DFT results

optB88-vdW run on AuHf2, slab model of the (110) surface, about 9 Å thick, with Zn for the outermost Au finished: density of states within about 0.2 eV of the Fermi energy = 1.388 states/eV per atom
GGA-PBE run on AlSb [I-4m2], (100) surface, 5.5 Å film finished: average distance from each atom to its closest neighbor = 2.903 Å, slab thickness d between the centres of the outermost atoms = 3.495 Å, shortest interatomic contact = 2.903 Å
HSE run on GaS, two-dimensional (2D) nanosheet finished: calculated width of the largest electronic gap close to EF = 3.353 eV, calculated E_LUMO − E_HOMO = 3.353 eV
GGA-PBE run on HgCdSe2 [P3m1], (11-20) surface, 6.6 Å film finished: surface energy σ = 0.2 J/m²
PET-OMAD-S (machine-learned potential) run on TaSiC2 [P6_3mc, hexagonal], P_C center (next to 4 Ta), 1 in 24 finished: energy of substitution = 0.7 eV
PBE+D3(BJ) run on TaNBr [P3m1, trigonal] finished: density of states within about 0.4 eV of the Fermi energy = 0.424 states/eV per atom
r²SCAN run on Sc3YB8 [P6/mmm, hexagonal], S_B center (site 1 of 2), 1 in 16 finished: density of states within about 0.4 eV of the Fermi energy = 0.261 states/eV per atom
GGA-PBEsol run on Mg4P2Se [P4/mmm, tetragonal], Sb_Se center, 1 in 4 (remark: doubtful: it includes the strain energy of another functional's geometry) finished: energy of substitution = 3.0 eV
GGA-PBE run on HfSn2S4Se2 [P3m1], neutral Se vacancy (next to 3 Hf), 36-atom cell, from the pure elements (remark: doubtful: it includes the strain energy of another functional's geometry) finished: E_form = 3.6 eV
mBJ run on AlCsO2 [Fd-3m, cubic], neutral Al_i center, 32-atom cell finished: total spin moment ms of the cell = 1 μ_B, maximum site-projected spin moment = 0.115 μ_B
DFT-LDA run on 1T-SnSe2, two-dimensional (2D) nanosheet, 3 layers finished: ionization potential (IP) = 5.9 eV
GGA-PBEsol run on (001) FeB-type TiSi surface, 7.5 Å film finished: electron work function = 4.2 eV
rev-vdW-DF2 run on W2SSe3 [P3m1], neutral S-on-W antisite (next to 3 S and 3 Se), 24-atom cell finished: mean outward NN displacement Δr around the defect = 0.089 Å, largest host-atom relaxation distance = 0.158 Å
revPBE run on spinel Ga2CoO4, neutral Li_i center, 28-atom cell (remark: doubtful: the moment doesn't fit the electron count, so bands are partly filled on this k-mesh) finished: total spin moment ms of the cell = 0.889 μ_B, maximum site-projected spin moment = 2.542 μ_B
r²SCAN run on cubic BaTiO3 [Pm-3m] finished: mean atomic volume = 13 A^3/atom; vs measured: volume = 12.86 Å³/atom (diffraction)
GGA-PBEsol run on ZrHfCl8 [P1, triclinic], S_Cl center (site 4 of 4), 1 in 24 finished: total spin moment ms of the cell = 1 μ_B, maximum site-projected spin moment = 0.820 μ_B